Calculated properties

crystal	symmetry	case	theory	remark	result	experiment
monoclinic WGeSi	Cm	-	DFT-r2SCAN	-	density of states within about 0.4 eV of the Fermi level 0.154 states/eV per atom	-
orthorhombic sulfur (S)	Pbam	+2% uniaxial strain along [001]	WC	-	density of states within about 0.2 eV of the Fermi level 0.503 states/eV per atom; mean Fermi velocity 7.155 10⁵ m/s	-
monoclinic Ca4GeN4	P21/c	-1.5% biaxial strain in the (010) plane	DFT-PBEsol	-	volume 14.8 Å³/atom	-
hexagonal MoSiC2	P63mc	-	DFT-PBEsol	-	volume 11.5 Å³/atom	-
CoAg2Al3	P3m1	no spin	DFT-PBEsol	-	volume 14.9 Å³/atom	-
tetragonal Ba2ScNbO6	P4/mmm	-	MACE-MPA-0+D3(BJ) (machine-learned potential)	-	volume 14.3 Å³/atom	-
monoclinic Pt2Ni2GeSi3	Pm	-	DFT-PBE	-	energy of formation -0.52 eV/atom	-
SeO2	Pmc21	+1% biaxial strain in the (001) plane	HSE06@PBE	doubtful: the step to a band edge, which was taken from another method's bands, may not hold here	computed smallest direct gap 5.172 eV	-
Sn3Ge3Si6N16	P1	-2.25% biaxial strain in the (010) plane	PET-OMat-S+D3(BJ) (machine-learned potential)	-	energy relative to the unstrained cell 13.42 meV/atom; mean in-plane stress, positive in tension -7.855 GPa	-
CsK	Pm-3m	-2% biaxial strain in the (001) plane	DFT-PBEsol	-	density of states within about 0.2 eV of the Fermi level 0.968 states/eV per atom; mean Fermi velocity 4.337 10⁵ m/s; energy relative to the unstrained cell -0.413 meV/atom; mean in-plane stress, positive in tension 0.012 GPa	-
monoclinic PdPtNi2	P2/m	-	DFT-PBE	-	density of states within about 0.2 eV of the Fermi level 1.558 states/eV per atom; mean Fermi velocity 2.540 10⁵ m/s; spin polarisation near the Fermi level -71.18 %; largest spin moment on one atom 0.846 μB	-
monoclinic TlMnPO4	P21/c	-	PBE+U	-	volume 15.9 Å³/atom	-
tetragonal Hg3Fe4O6F6	I-42m	-	PBE+U	-	net moment 0.00 μB/atom	-
tetragonal Pb4SnS5	I4/mmm	at 8 GPa	DFT-PBE	-	lattice constant a 4.061 Å; lattice constant c 28.72 Å; density 7.766 g/cm³; mean distance to the nearest neighbour 2.848 Å; shortest distance from Pb to its first shell of neighbours 2.869 Å; longest distance from Pb to its first shell of neighbours 2.927 Å	-
monoclinic ordered Ta0.25Nb0.75Se2	P2/m	+0.5% biaxial strain in the (100) plane	DFT-PBE	-	computed band gap 0.00 eV	-
monoclinic ordered Co2Si0.75Ge0.25	Pm	-3% uniaxial strain along [010]	DFT-PBEsol	-	longest distance from Ge to its first shell of neighbours 2.572 Å; mean transverse strain 1.052 %	-
orthorhombic In3GaTe3Se	Immm	-	PET-OMAD-S (machine-learned potential)	-	shear modulus (Hill average) 19.15 GPa; Young's modulus (Hill average) 50.80 GPa; Poisson's ratio (Hill average) 0.326; longitudinal speed of sound in a polycrystal 3.314 km/s; transverse speed of sound in a polycrystal 1.684 km/s; elastic Debye temperature 187.5 K	-
monoclinic CuAlMo2S8	P2	-	DFT-r2SCAN	-	energy of formation -0.49 eV/atom	-
rhombohedral HgZnSeTe	R3m	-3% biaxial strain in the (10-10) plane	DFT-r2SCAN	without LO-TO splitting	top optical phonon 189 cm-1	-
hexagonal manganese antimonide (MnSb)	P63/mmc	started as wurtzite	DFT-r2SCAN	doubtful: it includes the strain energy of another functional's geometry	energy of formation -0.03 eV/atom	formation enthalpy -27.2 kJ/mol (hexagonal, 298 K)
hexagonal Bi2GaTlO6	P-6m2	-	SevenNet-0+D3(BJ) (machine-learned potential)	without LO-TO splitting	top optical phonon 608 cm-1	-
sinoite (disilicon dinitride oxide)	-	-1.5% biaxial strain in the (010) plane	DFT-PBE	-	lattice constant a 8.831 Å; lattice constant b 5.588 Å; lattice constant c 4.824 Å; density 2.795 g/cm³; mean distance to the nearest neighbour 1.669 Å; shortest distance from O to its first shell of neighbours 1.633 Å	Si2N2O (Cmc21): a = 8.843, b = 5.473, c = 4.835 Å (diffraction, on the paper's own axes); unstrained Si2N2O (sinoite, Cmc21): density 2.84 g/cm³ (calculated from X-ray cell)
orthorhombic Ti4AgCu3	Amm2	-	PET-MAD-S 1.6 (machine-learned potential)	-	energy of formation -0.11 eV/atom	-
monoclinic Pb3Zn2SeTe4	C2/m	-	PET-MAD-S 1.6 (machine-learned potential)	-	bulk modulus 25 GPa	-
trigonal ordered Ge0.25Si0.75O2	P3	-1.5% biaxial strain in the (0001) plane	DFT-PBE	-	mean electron mass 0.63 m_e	-
orthorhombic Cs2CoC2O6	Fdd2	-	PBE+U	-	volume 18.9 Å³/atom	-
rhombohedral ordered MnS0.5Se0.5	R-3m	spins alternating (10-10) planes	DFT-PBE	-	net moment 0.00 μB/atom	-
monoclinic FeCo2NiB2	Cm	-	PET-OMat-S (machine-learned potential)	-	bulk modulus 254 GPa	-
RuCuAl2	P4/mmm	-2% biaxial strain in the (100) plane	PET-OMat-S (machine-learned potential)	without LO-TO splitting	top optical phonon 436 cm-1	-
trigonal lanthanum titanium trioxide (LaTiO3)	P-3m1	-	DFT-r2SCAN	-	computed band gap 0.00 eV	LaTiO3 (orthorhombic perovskite, Pbnm, Pnma): band gap 0.2 eV
rutile tin dioxide	-	+1.2% shear strain between [100] and [001]	DFT-PBEsol	-	mean distance to the nearest neighbour 2.067 Å; shortest distance from O to its first shell of neighbours 2.067 Å; longest distance from O to its first shell of neighbours 2.078 Å	-
Ni2SeS	P-6m2	+1% uniaxial strain along [1-100]	vdW-DF-cx	-	density of states within about 0.2 eV of the Fermi level 0.657 states/eV per atom; mean Fermi velocity 3.620 10⁵ m/s	-